Calculated properties

Crystal & Space group & System & Method & Result & lab value \\
\hline
Ruddlesden-Popper Sr$_3$Fe$_2$O$_7$ & - & - & r2SCAN & average DOS within approximately ±0.4 eV of the Fermi level 0.136 states/eV per atom; spin polarization around the Fermi energy 49.44 %; maximum local spin moment 3.317 μ_B & ordered moment = 3.58 μB (for Fe, give or take 0.11, the in-plane moment of an elliptical helix, smaller along c, at 10 K, by neutron diffraction, on a single crystal) \\
Pd$_9$Au$_2$Zn & P4/mmm & platinum on the palladium site (PtPd) (site 2 of 4), 1 in 36 & HISS & average DOS within approximately ±0.4 eV of the Fermi level 0.642 states/eV per atom & - \\
Sc4Au2CuGa & R-3m & Zn substituting for Ga, 1 in 4 & r2SCAN & average DOS within approximately ±0.4 eV of the Fermi level 0.671 states/eV per atom & - \\
1T-TiTe2 & P-3m1 & Cr substituting for Ti, 1 in 9 & rev-vdW-DF2 & average DOS within approximately ±0.4 eV of the Fermi level 0.514 states/eV per atom; spin polarization around the Fermi energy 3.36 %; net μ$_{spin}$ per cell 2.684 μ_B; maximum local spin moment 2.670 μ_B & - \\
CuAlGe & F$\bar{4}$3m & - & HSE12s & average DOS within approximately ±0.4 eV of the Fermi level 0.220 states/eV per atom & - \\
Zn2Al3 & P-3m1 & - & HSE06 & average DOS within approximately ±0.4 eV of the Fermi level 0.315 states/eV per atom & - \\
ZrPdAs & P31m & neutral arsenic on the palladium site (AsPd), 27-atom cell & HSEsol & average DOS within approximately ±0.4 eV of the Fermi level 0.377 states/eV per atom & - \\
A15 V$_3$Sn & - & scandium on the tin site ($\mathrm{Sc_{Sn}}$), 1 in 8 & vdW-DF2 & average DOS within approximately ±0.4 eV of the Fermi level 1.357 states/eV per atom & - \\